Simulation summary

PtV4N3 [P6_3/mmc] was studied in r²SCAN, where its mean atomic volume equals 10.1 Å³/atom.
W2Mn [P4/nmm] was studied in r²SCAN, where its mean atomic volume equals 15.0 Å³/atom.
NiHf2N2 [I4/mmm] was studied in r²SCAN, where its mean atomic volume equals 11.7 Å³/atom.
Mg3V2O5 [Immm] was studied in r2SCAN+U, where its mean atomic volume equals 9.6 Å³/atom.
Within r2SCAN+rVV10, AuTaWTe5 [P2/m] is found to have a mean atomic volume of 27.3 Å³/atom.
GaSiSb [Pm] was studied in r2SCAN+rVV10, where its mean atomic volume equals 25.7 Å³/atom.
Within r2SCAN+U, Ni3ZrO5 [Pc] is found to have a mean atomic volume of 10.5 Å³/atom.
Within r2SCAN+rVV10, CuMgMnPtSe4 [P3m1] is found to have a mean atomic volume of 19.1 Å³/atom.
ordered MgTe0.5Se0.5 [I-42d] was studied in r2SCAN+rVV10, where its mean atomic volume equals 29.5 Å³/atom.
Within r²SCAN, HfV2Co [R3m] (NSP calculation) is found to have a mean atomic volume of 14.3 Å³/atom.
Within r²SCAN, Sr2AlS3 [C2] is found to have a mean atomic volume of 27.2 Å³/atom.
Within r²SCAN, CaMo3P [R-3m] is found to have a mean atomic volume of 18.7 Å³/atom.
CrRh2Pt [P4/mmm] was studied in r²SCAN, where its mean atomic volume equals 14.0 Å³/atom.
Within r²SCAN, BaZnW2Te6 [P-1] is found to have a mean atomic volume of 32.1 Å³/atom.
Sc3AsSe6 [C2/c] was studied in r2SCAN+rVV10, where its mean atomic volume equals 24.3 Å³/atom.
Ti15MnC15H [R-3m] was studied in r²SCAN, where its mean atomic volume equals 10.1 Å³/atom.
La2Au3Sn [Pmm2] was studied in r²SCAN, where its mean atomic volume equals 25.2 Å³/atom.
Au2TaF3 [R-3m] was studied in r²SCAN, where its mean atomic volume equals 20.6 Å³/atom.
Within r2SCAN+rVV10, PdGaS3 [Pnma] is found to have a mean atomic volume of 20.3 Å³/atom.
Within r2SCAN+rVV10, Sn3SbAs [R3m] is found to have a mean atomic volume of 27.2 Å³/atom.
Ge2SiP4 [Pnma] was studied in r2SCAN+rVV10, where its mean atomic volume equals 22.7 Å³/atom.
Within r²SCAN, SrTi3Au5 [Imma] is found to have a mean atomic volume of 20.6 Å³/atom.
Within r²SCAN, monoclinic cobalt monogermanide (NSP calculation) is found to have a mean atomic volume of 13.0 Å³/atom.
Within r²SCAN, SrZrSi [P4/nmm] is found to have a mean atomic volume of 30.0 Å³/atom.
Ti2Mn3Fe [R-3m] was studied in r²SCAN, where its mean atomic volume equals 13.2 Å³/atom.
Within r²SCAN, Ru3Si [Pmma] is found to have a mean atomic volume of 13.0 Å³/atom.
Within PBEsol, Ba10Ir3O18(O2) [C2] is found to have a mean atomic volume of 16.5 Å³/atom.
TiO2 (titanium(IV) oxide) [I-42d] was studied in r2SCANh, where its mean atomic volume equals 15.6 Å³/atom. Experiment gives TiO2 (P42/mnm) a volume of 10.38 Å³/atom (diffraction).
Within r²SCAN, Th3N4 [I-43d] is found to have a mean atomic volume of 15.9 Å³/atom. As measured, Th3N4 (R-3m) has a volume of 16.94 Å³/atom (diffraction).
Within HSE06, BaTcO3 [P6_3/mmc] is found to have a mean atomic volume of 13.8 Å³/atom.
Within r²SCAN, SrSn2 [R-3m] is found to have a mean atomic volume of 34.0 Å³/atom.
Within r2SCAN+rVV10, CuWNO6 [P-1] is found to have a mean atomic volume of 11.8 Å³/atom.